First-principles data

Compound  Space group  System  Functional  Result  expt.
Al3 Ir1  Pm$\bar{3}$m  -  DFT-PBEsol  Poisson's ratio (Voigt–Reuss–Hill average) 0.325; polycrystalline longitudinal sound velocity 5.641 km/s; polycrystalline shear wave velocity 2.870 km/s; Debye characteristic temperature from elastic data 395.0 K  -
ScPdSb  F-43m  on the lattice of ScNiSb  DFT-r2SCAN  Poisson's ratio (Voigt–Reuss–Hill average) 0.341; polycrystalline longitudinal sound velocity 5.872 km/s; polycrystalline shear wave velocity 2.886 km/s; Debye characteristic temperature from elastic data 363.5 K  -
B1 ScAs  -  -  DFT-r2SCAN  Poisson's ratio (Voigt–Reuss–Hill average) 0.226; polycrystalline longitudinal sound velocity 5.996 km/s; polycrystalline shear wave velocity 3.567 km/s; Debye characteristic temperature from elastic data 429.6 K  -
zinc-blende CdSe  F$\bar{4}$3m  -  DFT-r2SCAN  Poisson's ratio (Voigt–Reuss–Hill average) 0.367; polycrystalline longitudinal sound velocity 3.625 km/s; polycrystalline shear wave velocity 1.659 km/s; Debye characteristic temperature from elastic data 181.2 K  CdSe (P63mc): Poisson's ratio = 0.38 (polycrystal, 295 K, from pulse-echo speeds of sound), longitudinal speed of sound = 3.86 km/s (300 K), transverse speed of sound = 1.622 km/s (polycrystal, 295 K, ultrasonic pulse-echo), Debye temperature = 181.7 K (at 0 K)
diamond cubic Si  Fd-3m  -  DFT-PBEsol  Poisson's ratio (Voigt–Reuss–Hill average) 0.230; H$_V$ (empirical estimate) 9.303 GPa; polycrystalline longitudinal sound velocity 8.701 km/s; polycrystalline shear wave velocity 5.150 km/s; Debye characteristic temperature from elastic data 624.9 K  Poisson's ratio = 0.28 (298 K), microindentation hardness = 1150 kgf/mm², longitudinal speed of sound = 9 km/s (cubic), transverse speed of sound = 5.32 km/s (298 K, quasi-isotropic), Debye temperature = 640 K (diamond, 300 K)
Bi1 Cs3  Fm$\bar{3}$m  same cell size and shape as Rb$_3$Bi  DFT-PBEsol  Poisson's ratio (Voigt–Reuss–Hill average) 0.319  -
Zr4CoIr3Sb4  P-43m  -  DFT-PBEsol  Poisson's ratio (Voigt–Reuss–Hill average) 0.294; polycrystalline longitudinal sound velocity 5.072 km/s; polycrystalline shear wave velocity 2.740 km/s; Debye characteristic temperature from elastic data 334.6 K  -
O3 Ta1 Zn1  Pm$\bar{3}$m  -  DFT-PBE  Poisson's ratio (Voigt–Reuss–Hill average) 0.354; polycrystalline longitudinal sound velocity 6.109 km/s; polycrystalline shear wave velocity 2.904 km/s; Debye characteristic temperature from elastic data 416.6 K  -
B2 IrAl  Pm-3m  -  DFT-PBE  Poisson's ratio (Voigt–Reuss–Hill average) 0.326; polycrystalline longitudinal sound velocity 5.163 km/s; polycrystalline shear wave velocity 2.626 km/s; Debye characteristic temperature from elastic data 366.0 K  -
full-Heusler NbFe$_2$Al  -  -  DFT-r2SCAN  Poisson's ratio (Voigt–Reuss–Hill average) 0.240; polycrystalline longitudinal sound velocity 7.450 km/s; polycrystalline shear wave velocity 4.356 km/s; Debye characteristic temperature from elastic data 617.0 K  -
cubic ZrO$_2$  Fm$\bar{3}$m  -  DFT-PBEsol  Poisson's ratio (Voigt–Reuss–Hill average) 0.311; polycrystalline longitudinal sound velocity 7.989 km/s; polycrystalline shear wave velocity 4.187 km/s; Debye characteristic temperature from elastic data 630.0 K  Poisson's ratio = 0.31 (cubic, 298 K); ZrO2 (phase not stated): longitudinal speed of sound = 7020 m/s (ceramic, sample density 5.70 g/cm3), transverse speed of sound = 3660 m/s (ceramic, sample density 5.70 g/cm3)
C1 Hf1  Fm$\bar{3}$m  same cell size and shape as TiC  DFT-PBE  Poisson's ratio (Voigt–Reuss–Hill average) 0.269; polycrystalline longitudinal sound velocity 7.574 km/s; polycrystalline shear wave velocity 4.259 km/s; Debye characteristic temperature from elastic data 651.1 K  unstrained C1 Hf1 (NaCl type, Fm-3m): Poisson's ratio = 0.166 (298 K, sample density 11.94 g/cm3, not fully dense), Debye temperature = 552 K (from elastic constants)